SrCaSn₂O₆ (Pmn2₁), nitrogen replacing oxygen (site 4 of 4), 1 out of 24 | r2SCAN | cell length a: 7.990 angstrom | b: 5.740 angstrom | length of lattice vector c: 5.631 angstrom | mean distance between the dopant and its 2 nearest neighbours: 2.098 angstrom | volume change per atom: 0.565 %
ZnAl (P4/mmm), copper replacing zinc, 1 out of 16 | r²SCAN+SOC (remark: doubtful: it includes the strain energy of another functional's geometry) | substitutional energy: -0.34 eV
discandium carbide (Sc₂C) (P3̄m1), iridium replacing scandium, 1 out of 18 | LDA | mean density of states in a window of roughly ±0.4 eV centred on EF: 0.767 states/eV per atom
2H-silver, (101̄1) face, 6.6 Å thin film | HSE06 | mean density of states in a window of roughly ±0.2 eV centred on EF: 0.243 states/eV per atom
HfTi₂B₄ (Immm), niobium replacing titanium, 1 out of 10 | r²SCAN+SOC (remark: doubtful: it includes the strain energy of another functional's geometry) | substitutional energy: -0.01 eV
Ti₂Mo₃ (C2/m) | EAM (force field) | mean atomic volume: 16.4 Å^3/atom
Sn₄Sb₃Te (Cmmm), iodine replacing tellurium, 1 out of 4 | LDA | mean density of states in a window of roughly ±0.4 eV centred on EF: 0.490 states/eV per atom
SrAsH (P2₁/m), (110) face, 15.8 Å thin film | r²SCAN+D3(BJ)+SOC | ionization energy: 3.70 eV
LaAuSi (Cmcm) | PBEsol | mean atomic volume: 22.6 Å^3/atom
ScV₂ (I4/mmm), (110) face, 9.0 Å thin film | r2SCAN | mean density of states in a window of roughly ±0.2 eV centred on EF: 1.058 states/eV per atom
AgIn₄ (I4/m), (001) face, 7.3 Å thin film | PET-OMat-S (machine-learned potential) (remark: doubtful: the cell's symmetry or starting geometry may have kept it from a lower structure) | E_surf: 0.24 J/m^2
FeNi₆ (R3̄), (101̄1) face, 4.1 Å thin film | r2SCAN | magnetic moment per atom: 1.11 μ_B/atom
In₅GaN₆ (P2) | r2SCAN | theoretical electronic gap between occupied and empty levels: 0.116 eV
Ti2Co3Pt3 (R-3m) | LDA (VWN) | mean density of states in a window of roughly ±0.4 eV centred on EF: 0.824 states/eV per atom | spin polarization near the Fermi level: -51.59 % | largest on-site spin moment: 1.053 μB
titanium dichloride (TiCl₂) (Fmm2), sheet, 1-layer-thick film | HSE06+D3 | theoretical direct gap Eg,dir: 1.631 eV
barium zincate (BaZnO₂) (Pna2₁), (100) face, 12.6 Å thin film | optB88-vdW | theoretical direct gap Eg,dir: 1.641 eV
strontium disilicide (SrSi₂) (R3̄m), neutral strontium vacancy defect, silicon-rich, 24 atoms/cell | PBEsol | E_f: 1.66 eV
Li₂CdLa₃Pd₃ (Amm2) | PET-OMAD-S (machine-learned potential) | bulk modulus B0: 53 GPa
ordered Mg₀.₅Zn₀.₅O (Pmc2₁), nitrogen replacing oxygen (next to 3 Mg and 1 Zn), 1 out of 16 | HSE06 (remark: doubtful) | theoretical largest energy gap near the Fermi level: 1.897 eV; vs observed: Mg0.5Zn0.5O (alloy, P63mc): band gap 4.5 eV (film)
Cu4Ga3AlSe8 (P1), P substituting for Se (site 4 of 8), 1 in 16 | r2SCAN | cell length a: 5.588 angstrom | b: 6.797 angstrom | length of lattice vector c: 10.44 angstrom | mean distance between the dopant and its 4 nearest neighbours: 2.265 angstrom | volume change per atom: -0.783 %
TaRhCu4 (F-43m), Pd substituting for Cu, 6.25% Pd | r2SCAN | mean density of states in a window of roughly ±0.4 eV centred on EF: 0.433 states/eV per atom
InGaAl4P2As4 (C2/m) | optB88-vdW | mean density of states in a window of roughly ±0.4 eV centred on EF: 0.375 states/eV per atom
tetragonal scheelite bismuth vanadate, arsenic replacing bismuth, 1 out of 4 | RS-DDH | theoretical largest energy gap near the Fermi level: 3.661 eV | theoretical electronic gap between occupied and empty levels: 3.661 eV
Hf3TiS4Se4 (Pm) | rVV10 (remark: without LO-TO splitting) | ω_max(Γ): 308 1/cm